cubic spinel CuRh2O4 by PBEsol -> volume 11 Å³ per atom; vs observed: CuRh2O4 (I41/amd): volume = 10.76 Å³/atom (295 K, diffraction)
ordered Mg0.5Zn0.5 (R-3m, rhombohedral), under 5 GPa by LDA -> volume 16 Å³ per atom
InGa5N6 (Cm, monoclinic) by r2SCAN -> volume 12 Å³ per atom
K4LiGaF8 (C2/m, monoclinic) by PBE+D4 -> volume 16 Å³ per atom
ordered Mn3Sn0.5Ge0.5C (P4/mmm, tetragonal), +3% axial strain in the [001] direction by SevenNet-0 (machine-learned potential) -> volume 12 Å³ per atom
siderite (FeCO3) (R-3c, rhombohedral), -0.8% isotropic strain within the (0001) plane by PBEsol -> volume 9 Å³ per atom; vs observed: unstrained FeCO3 (R-3c): volume = 9.76 Å³/atom (diffraction)
CoNiSi4 (R-3m), +1% biaxial strain in the (10-10) plane by PBE -> volume 13 Å³ per atom
monoclinic Cr3Se4 (C2/m, monoclinic), +2% axial strain in the [010] direction by LDA -> volume 18 Å³ per atom
CaGaSiH (P3m1) by r2SCAN -> volume 17 Å³ per atom; vs observed: volume = 17.26 Å³/atom (diffraction)
Pb2SnNb3O9 (P-3m1, trigonal) by PBE -> volume 14 Å³ per atom
SiO2 (I41/amd), -1.6% uniaxial strain along [100] by SevenNet-0+D3(BJ) (machine-learned potential) -> volume 8 Å³ per atom; vs observed: unstrained SiO2 (P3221): volume = 12.56 Å³/atom (diffraction)
alpha-PbF2 (Pnma, orthorhombic), +1% isotropic strain within the (010) plane by PBEsol -> volume 16 Å³ per atom; vs observed: unstrained PbF2 (Pnma): volume = 15.91 Å³/atom (diffraction)
HfPdSe4 (P2/m, monoclinic) by rev-vdW-DF2 -> volume 23 Å³ per atom
NaAuCl2 (P4/mmm, tetragonal) by WC -> volume 21 Å³ per atom
HgZnAsI (P3m1, trigonal) by r²SCAN+D3(BJ) -> volume 29 Å³ per atom
CuAsO (Pnma, orthorhombic) by SevenNet-l3i5 (machine-learned potential) -> volume 15 Å³ per atom